Calculated properties

## FePbF6 in Fm-3m
DFT-r2SCAN results
remark: without LO-TO splitting
top zone-centre optical mode: 443 1/cm

## Ba$_{3}$FInO$_{4}$ in I4/mcm
DFT-r2SCAN results
remark: without LO-TO splitting
top zone-centre optical mode: 603 1/cm

## scheelite SrWO4 in I41/a, -1.5% uniaxial strain along [110]
DFT-r2SCAN results
remark: without LO-TO splitting
top zone-centre optical mode: 935 1/cm
experiment: unstrained SrWO4 (I41/a): highest zone-centre phonon 921 cm⁻¹ (room-temperature Raman scattering)

## LaPdTe in P-6m2
SG4 results
remark: without LO-TO splitting
top zone-centre optical mode: 197 1/cm